First-principles data

Task: estimate the r2SCAN result for Co in Fm-3m.
Answer: volume per atom 10.8 Å3/atom
In the lab, it shows a volume of 11.13 Å³/atom (291 K, diffraction).

Q: What does PET-MAD-S 1.6 (machine-learned potential) give for B8N7P in Cm (-1.6% [100] uniaxial strain)?
A: The volume per atom is 6.4 Å3/atom.

Task: estimate the PBEsol result for Lu2ScAlO6 in P4/mmm.
Answer: volume per atom 11.0 Å3/atom

Q: What does PET-OMAD-S (machine-learned potential) give for TaSi2CGe2 in Cm?
A: The volume per atom is 16.8 Å3/atom.

Q: What does r2SCAN give for Ga4Al2N3Sb3 in Cm?
A: The volume per atom is 18.4 Å3/atom.

Task: estimate the PET-MAD-S 1.6+D3(BJ) (machine-learned potential) result for ordered Ge1.5Si1.5N4 in Pm ((001)-plane biaxial strain: -1%).
Answer: volume per atom 11.1 Å3/atom

Task: estimate the r2SCAN result for wurtzite GaP.
Answer: volume per atom 20.3 Å3/atom
Experiment gives GaP (F-43m) a volume of 20.24 Å³/atom (diffraction).

Q: What does PBEsol give for Fe3Au3O8 in R32?
A: The volume per atom is 11.9 Å3/atom.

Task: estimate the SevenNet-l3i5 (machine-learned potential) result for Cd4CCl4 in I4/mmm.
Answer: volume per atom 20.4 Å3/atom

Task: estimate the rev-vdW-DF2 result for InB3N4 in P-6m2.
Answer: volume per atom 12.1 Å3/atom

Task: estimate the PBEsol result for ordered Ta0.5Nb1.5AsBi in Cm ((010)-plane biaxial strain: -4.5%).
Answer: volume per atom 18.8 Å3/atom

Q: What does PBE give for In4N3As in Amm2 ((010)-plane biaxial strain: -1%)?
A: The volume per atom is 18.9 Å3/atom.

Task: estimate the PBEsol result for CuO in P42/mmc.
Answer: volume per atom 10.8 Å3/atom
As measured, CuO (C2/c) has a volume of 10.11 Å³/atom (diffraction).

Q: What does SevenNet-0 (machine-learned potential) give for ordered Sn0.5Ge0.25Si0.25S2 in Pmmm (remark: doubtful: it relaxed to a cell whose proportions differ from the given one's by over 8%)?
A: The volume per atom is 23.3 Å3/atom.

Q: What does PET-OMAD-S (machine-learned potential) give for ordered YIn1.5Al0.5N3 in Pmm2 (at 4 GPa)?
A: The volume per atom is 12.3 Å3/atom.

Task: estimate the PBEsol result for CSi7 in Amm2 (+1% [010] uniaxial strain).
Answer: volume per atom 17.4 Å3/atom